DFT results

[MACE-MPA-0 (machine-learned potential)] Bi2O2Te [I4/mmm], +1.6% biaxial strain in the (001) plane: average volume per atom = 21 Å^3/atom
[LDA (VWN)] Ta3Cu2 [I4/mmm]: electronic density of states near the Fermi level (within about 0.2 eV) = 0.586 states/eV per atom
[GGA-PBEsol] CoNiTe2O2 [P4mm] (remark: without LO-TO splitting): highest phonon wavenumber at q = 0 (without LO–TO splitting) = 583 1/cm
[r²SCAN+D3(BJ)] GaBrI2 [C2/m] (remark: without LO-TO splitting): highest phonon wavenumber at q = 0 (without LO–TO splitting) = 278 1/cm
[BLYP] AlNbO4 [F-43m], on the lattice of GaNbO4: frequency of the lowest Γ-point optical mode (negative values denote imaginary frequencies) = 146.9 1/cm
[r²SCAN] theta-MnN [I4/mmm], +1.6% biaxial strain in the (001) plane: total magnetic moment per atom = 0.0 μB per atom
[PET-OMAD-S (machine-learned potential)] ScGe2 [Cmcm]: frequency of the lowest Γ-point optical mode (negative values denote imaginary frequencies) = 80.53 1/cm
[r²SCAN] hexagonal ZnS, -1% biaxial strain in the (10-10) plane: κ_l,avg (300 K) = 37.93 W m-1 K-1, in-plane (⊥ c) lattice thermal conductivity at 300 K = 38.01 W m-1 K-1, c-axis lattice thermal conductivity at 300 K = 37.78 W m-1 K-1, κ_l,avg (300 K, no isotope scattering) = 42.63 W m-1 K-1; vs experimental value: ZnS (cubic, F-43m): thermal conductivity 27 W/(m K) (single crystal, undoped); unstrained ZnS (wurtzite, P63mc): thermal conductivity 27 W/(m K) (in the basal plane); unstrained ZnS (zincblende, F-43m): thermal conductivity 0.26 W/(cm K) (300 K)
[AM05] Mg3Cd3HfO8 [C2/m]: average volume per atom = 12 Å^3/atom
[GGA-PBEsol] ordered Ba0.5Sr0.5Y2O4 [F-43m]: polycrystalline P-wave velocity = 5.726 km s⁻¹, transverse acoustic velocity v_T in polycrystalline form = 2.728 km s⁻¹, Debye temperature from elastic wave velocities = 356.6 K
[EAM (force field)] ZrTiMoCu [F-43m]: bulk modulus B = 131 GPa
[LDA] Na2SiN2 [C2/m] (remark: doubtful: the gap is so narrow that the bands may be crossed or inverted): calculated lowest direct bandgap = 0.236 eV
[r²SCAN] W2N [Pnnm]: calculated E_g = 0.0 eV
[WC] BaRh3Sn2 [P6/mmm] (remark: doubtful: the k-mesh, or the interpolation on it, may be too coarse): electronic density of states near the Fermi level (within about 0.2 eV) = 0.332 states/eV per atom
[HSE06] AgCuAl2 [Cmme], on the lattice of IrCuAl2: calculated E_g = 0.0 eV
[LDA] Ba3Hf2PbO9 [P-3m1]: calculated E_g = 3.3 eV
[HSE06] CsKSe [P42/mmc]: enthalpy of formation = -1.1 eV per atom
[r²SCAN] MnGaAl [P42/mmc]: calculated E_g = 0.0 eV
[r²SCAN] Li2AcBSe3S [Cm]: length of lattice vector a = 7.738 Å, length of lattice vector b = 9.452 Å, c lattice constant = 5.987 Å, ρ_calc = 5.110 g/cm3, average nearest-neighbour interatomic distance = 2.274 Å, β (conventional cell) = 129.4 degrees
[LDA] HfMoS4 [C2/c] (remark: doubtful: it includes the strain energy of another functional's geometry): enthalpy of formation = -1.2 eV per atom
[HSE06+D3(BJ)] AlS [R-3m]: calculated E_g = 2.0 eV
[rVV10] Li2SnBr6 [R-3], at 4 GPa: calculated E_g = 1.6 eV
[r²SCAN+D3(BJ)-ATM] Fr2HfF6 [P-3m1]: enthalpy of formation = -3.7 eV per atom
[AM05] NiPt [C2/m]: total magnetic moment per atom = 0.5 μB per atom; vs experimental value: NiPt (disordered, Fm-3m): saturation moment per atom 0.25 μB (disordered, vibrating sample magnetometer)
[PET-MAD-S 1.6+D3(BJ) (machine-learned potential)] Al2BP2As [P3m1], -0.5% biaxial strain in the (10-10) plane: κ_l,avg (300 K) = 61.52 W m-1 K-1, in-plane (⊥ c) lattice thermal conductivity at 300 K = 65.88 W m-1 K-1, c-axis lattice thermal conductivity at 300 K = 52.80 W m-1 K-1, κ_l,avg (300 K, no isotope scattering) = 61.94 W m-1 K-1
[PET-OMAD-S+D3(BJ) (machine-learned potential)] Ag2HgGeSe3Te [Cm], at 2 GPa: frequency of the lowest Γ-point optical mode (negative values denote imaginary frequencies) = 20.32 1/cm
[GGA-PBEsol] Co5Li [P4/mmm]: average volume per atom = 11 Å^3/atom
[r²SCAN] weberite-type La3TaO7, -1% uniaxial strain along [010]: average volume per atom = 15 Å^3/atom
[ωB97X] In2GaAlP4 [Pmm2]: calculated lowest direct bandgap = 6.530 eV
[GGA-PBEsol] Na2InGaS4 [I-4]: total (electronic + ionic) dielectric constant = 8
[GGA-PBEsol] ScSbS2 [P1]: enthalpy of formation = -1.2 eV per atom
[PET-OMat-S+D3(BJ) (machine-learned potential)] Ac2O3 [P-3m1]: average volume per atom = 17 Å^3/atom; vs experimental value: volume 18.16 Å³/atom (diffraction)